ordered Zr₀.₂₅Ti₀.₇₅S₂ (R3̄m, rhombohedral) was studied in r²SCAN+D3(BJ), where its atomic volume equals 20.6 Å3/atom. Co₆PdRu (Pmm2, orthorhombic) was studied in r²SCAN, where its net spin moment equals 1.48 μB per atom. Within HSE06+D3, C₆H₆N₂O₅ (P2₁/c, monoclinic) is found to have an a of 6.602 Å, a lattice parameter b of 8.185 Å, a unit cell dimension c of 15.64 Å, a ρ of 1.622 g/cm3, a mean NN distance of 1.134 Å and a lattice angle β of the conventional cell of 115.6 °. Li9BiSb2 (Immm) (+1.5% biaxial strain in the (001) plane, other dimensions held) was studied in mTASK, where its calculated smallest direct gap equals 2.286 eV. Nb₂TiN₃ (Immm, orthorhombic) was studied in GGA-PBEsol, where its density of states N(E) averaged over approximately EF ± 0.2 eV equals 0.436 states/eV per atom. Sn3NbN (Pm-3m) was studied in PBEsol+DMFT, where its maximum long-time d-shell magnetic moment in the paramagnetic phase equals 0.316 μB, its maximum instantaneous local moment of a d shell equals 1.804 μB and its effective mass enhancement equals 1.158. Within r²SCAN, NbRuMo4 (Cmmm) is found to have an atomic volume of 15.7 Å3/atom. BaCa₅O₆ (C2/m, monoclinic) was studied in GGA-PBEsol (remark: doubtful), where its electron band mass equals 0.54 m₀. Within HSE, Sr2ZrPbO6 (I4/m) (on the lattice of Sr2ZrRuO6) is found to have a calculated smallest direct gap of 4.814 eV. Within mBJ, ordered GeS₀.₂₅Se₀.₇₅ (Pm, monoclinic) (uniaxial strain ε = +2% along [010]) (remark: doubtful) is found to have a reciprocal of the direction-averaged inverse hole effective mass of 1.389 m₀. Within vdW-DF-C09, Sn2Zn2SeTe3 (P3m1) (remark: doubtful: it includes the strain energy of another functional's geometry) is found to have an E_form of -0.11 eV/atom. PdTi₇Ge₄ (P3̄m1, trigonal) was studied in r²SCAN (remark: doubtful: it includes the strain energy of another functional's geometry), where its E_form equals -0.57 eV/atom. NbPtTe₄ (P2/m, monoclinic) was studied in rev-vdW-DF2, where its E_form equals -0.25 eV/atom. HgAsSb (P3m1, trigonal) ((0001) plane strained biaxially by -1%) was studied in GGA-PBEsol, where its calculated band-gap energy equals 0.00 eV. Within r²SCAN, Sn2GeS3 (C2/c) is found to have a mean S-site bond distance (CN = 6) of 2.855 Å. Within GGA-PBEsol, Sc₂Se₂Te (Immm, orthorhombic) ((001) plane strained biaxially by -0.5%) is found to have a reciprocal of the direction-averaged inverse hole effective mass of 0.208 m₀, a strain-induced change in total energy of 0.505 meV atom⁻¹ and an average in-plane stress (σxx + σyy)/2 (tensile > 0) of -0.632 GPa. CsAuHgO₂ (Cmme, orthorhombic) was studied in GGA-PBEsol, where its electron band mass equals 1.35 m₀. K₂TiN₂ (P3̄m1, trigonal) ((0001) plane strained biaxially by +1.2%) was studied in HSE, where its calculated band-gap energy equals 0.00 eV. wadsleyite (Mg₂SiO₄) (external pressure of 5 GPa) was studied in GGA-PBEsol, where its strong-absorption onset (α = 10 μm⁻¹) equals 6.423 eV, its reflectance at 589 nm equals 7.733 %, its refractive index at 589 nm equals 1.770, its extinction coefficient κ (λ = 589 nm) equals 0.000, its refractive index at 193 nm equals 2.046 and its extinction coefficient κ (λ = 193 nm) equals 0.153. When Mg2SiO4 (β, Imma) at ambient pressure is measured, the refractive index is 1.702 (polycrystal, at 589 nm, mean index, very fine-grained pseudo-isotropic sample). Within r²SCAN+D3(BJ), YGaO₃ (P4mm, tetragonal) (remark: doubtful) is found to have a reciprocal of the direction-averaged inverse hole effective mass of 0.996 m₀. Y₂Fe₈SiGe (Immm, orthorhombic) was studied in r²SCAN, where its ρ equals 6.863 g/cm3, its mean NN distance equals 2.508 Å, its a equals 5.040 Å, its lattice parameter b equals 7.888 Å, its unit cell dimension c equals 8.829 Å and its average first-shell bond length around the Fe site equals 2.609 Å. MgB₂GeO₆ (R3̄, rhombohedral) (external pressure of 4 GPa) was studied in HSE, where its calculated band-gap energy equals 6.77 eV. Lu6WO12 (R-3) was studied in GGA-PBEsol, where its E_form equals -3.39 eV/atom. Within r²SCAN, Ca2Sn4Se3S3 (P2/m) is found to have a calculated band-gap energy of 0.59 eV. ScTa6Nb2 (P-3m1) (-2% uniaxial strain along [11-20]) was studied in GGA-PBEsol, where its atomic volume equals 18.0 Å3/atom. NaAg₃SnTe₄ (P4̄3m, cubic) was studied in r²SCAN, where its atomic volume equals 34.7 Å3/atom. rhombohedral S (R3̄, rhombohedral) ((112̄0) plane strained biaxially by -2.25%) was studied in evGW@r²SCAN, where its strong-absorption onset (α = 10 μm⁻¹) equals 5.306 eV, its reflectance at 589 nm equals 15.08 %, its refractive index at 589 nm equals 2.270, its extinction coefficient κ (λ = 589 nm) equals 0.000, its refractive index at 193 nm equals 2.820 and its extinction coefficient κ (λ = 193 nm) equals 1.419. Experimentally, unstrained S (amorphous) has a refractive index of 1.998 (at 589 nm, 298 K). Within GGA-PBEsol, Li₂RhGa (F4̄3m, cubic) ((001) plane strained biaxially by +1.2%) is found to have an atomic volume of 13.3 Å3/atom. Experimentally, unstrained Li2RhGa (F-43m) has a volume of 13.72 Å³/atom (diffraction). HgMgSeTe (R3m, rhombohedral) was studied in r²SCAN, where its calculated smallest direct gap equals 0.287 eV. Nb₂WMo₄ (Fmm2, orthorhombic) ([010] axis strained by +3.6%, remaining dimensions unchanged) was studied in GGA-PBEsol, where its density of states N(E) averaged over approximately EF ± 0.2 eV equals 0.569 states/eV per atom, its strain-induced change in total energy equals 22.18 meV atom⁻¹ and its uniaxial normal stress (compression negative) equals 12.27 GPa. Ti₃TaC₃ (Cmcm, orthorhombic) was studied in HSE, where its density of states N(E) averaged over approximately EF ± 0.4 eV equals 0.278 states/eV per atom. Within r²SCAN, Mn₂N (P3̄1m, trigonal) is found to have a ρ of 6.888 g/cm3, a mean NN distance of 1.958 Å, an a of 4.866 Å, a unit cell dimension c of 4.369 Å and a mean Mn-site bond distance (CN = 3) of 1.960 Å. Experimentally, Mn2N (phase not stated) has a density of 6.572 g/cm³ (X-ray density).